{"compound": "Y3GaN", "space_group": "Pm-3m", "system": "+0.8% uniaxial strain along [001]", "method": "DFT-r2SCAN", "resistivity from phonons at 300 K (in the basal plane) [μΩ cm]": 27.67, "resistivity from phonons at 300 K (along c) [μΩ cm]": 27.57, "electron-phonon coupling constant λ": 0.244, "electrons' mean free path at 300 K [nm]": 8.525}
{"compound": "Ta2SiP", "space_group": "P4mm", "system": "on the lattice of W2SiP", "method": "DFT-r2SCAN", "resistivity from phonons at 300 K (in the basal plane) [μΩ cm]": 15.24, "resistivity from phonons at 300 K (along c) [μΩ cm]": 46.48, "electron-phonon coupling constant λ": 0.436, "electrons' mean free path at 300 K [nm]": 6.585}
{"compound": "AlPt6Ti", "space_group": "P4/mmm", "system": "lattice parameters set to MgTiPt6 values", "method": "DFT-r2SCAN", "resistivity from phonons at 300 K (in the basal plane) [μΩ cm]": 33.44, "resistivity from phonons at 300 K (along c) [μΩ cm]": 31.51, "electron-phonon coupling constant λ": 0.294, "electrons' mean free path at 300 K [nm]": 6.113}
{"compound": "B2IrLaRu", "space_group": "I-4m2", "method": "DFT-r2SCAN", "resistivity from phonons at 300 K (in the basal plane) [μΩ cm]": 25.22, "resistivity from phonons at 300 K (along c) [μΩ cm]": 31.37, "electron-phonon coupling constant λ": 0.234, "electrons' mean free path at 300 K [nm]": 13.01}
{"compound": "ordered ScTe0.5Se0.5", "space_group": "P-6m2", "system": "+3% uniaxial strain parallel to [0001]", "method": "DFT-PBEsol", "resistivity from phonons at 300 K (in the basal plane) [μΩ cm]": 50.11, "resistivity from phonons at 300 K (along c) [μΩ cm]": 41.32, "electron-phonon coupling constant λ": 0.360, "electrons' mean free path at 300 K [nm]": 4.235}
{"compound": "rhombohedral C6Ca", "lab value": "resistivity 46 μΩ cm (in the basal plane, 300 K, dc four-probe), electron–phonon coupling constant 0.6 (by McMillan's formula, McMillan formula)", "method": "DFT-PBEsol", "resistivity from phonons at 300 K (in the basal plane) [μΩ cm]": 14.05, "resistivity from phonons at 300 K (along c) [μΩ cm]": 51.58, "electron-phonon coupling constant λ": 0.796, "electrons' mean free path at 300 K [nm]": 7.180}
{"compound": "AgIn3IrTi3", "space_group": "P-6", "method": "DFT-PBEsol", "remark": "doubtful", "resistivity from phonons at 300 K (in the basal plane) [μΩ cm]": 139.0, "resistivity from phonons at 300 K (along c) [μΩ cm]": 167.9, "electron-phonon coupling constant λ": 0.334, "electrons' mean free path at 300 K [nm]": 3.739}
{"compound": "Hf2O", "space_group": "P-3m1", "system": "lattice parameters set to Ti2O values", "method": "DFT-r2SCAN", "resistivity from phonons at 300 K (in the basal plane) [μΩ cm]": 18.08, "resistivity from phonons at 300 K (along c) [μΩ cm]": 8.270, "electron-phonon coupling constant λ": 0.272, "electrons' mean free path at 300 K [nm]": 12.72}